Crystal & Symmetry & System & experiment & Theory & Remark & Result \\
\hline
intermetallic MnCo3 & R-3m & - & Co0.75Mn0.25 (alloy, Fm-3m): ordered moment 0.6 μB (for Co, average moment) & r²SCAN & - & DOS within ~0.4 eV of E_F 0.890 states/eV per atom; spin polarization near E_F -66.40 %; largest local spin magnetic moment μ_spin 3.518 μ_B \\
Mn3GaVSe8 & R3m & +1% biaxial strain in the (0001) plane, other dimensions held & - & GGA-PBEsol & doubtful & DOS within ~0.4 eV of E_F 0.500 states/eV per atom; spin polarization near E_F -17.00 %; largest local spin magnetic moment μ_spin 2.421 μ_B; strain-induced change in total energy 1.055 meV atom⁻¹; mean in-plane stress σ_∥ (positive = tensile) 1.038 GPa \\
TaMo6Cr & Cm & - & - & HSE06 & - & DOS within ~0.4 eV of E_F 0.406 states/eV per atom \\
hafnium titanium iridium oxide Hf2TiIrO8 & C2/m & - & - & vdW-DF2 & - & DOS within ~0.4 eV of E_F 0.323 states/eV per atom; spin polarization near E_F -36.53 %; largest local spin magnetic moment μ_spin 0.570 μ_B \\
Cs2MoI3Br3 & P-3m1 & +2% biaxial strain in the (0001) plane & - & rev-vdW-DF2 & - & DOS within ~0.4 eV of E_F 0.451 states/eV per atom; spin polarization near E_F 89.94 %; largest local spin magnetic moment μ_spin 1.782 μ_B \\
CsCl-type CoSi & - & spin-unpolarized & - & r²SCAN & - & DOS within ~0.4 eV of E_F 0.878 states/eV per atom \\
TiNb11 & Cmmm & - & - & r2SCAN+SOC & - & DOS within ~0.4 eV of E_F 1.415 states/eV per atom \\
strontium molybdenum oxide Sr2Mo3O8 & C2/m & - & - & rMS-RPBEl & - & DOS within ~0.4 eV of E_F 0.169 states/eV per atom \\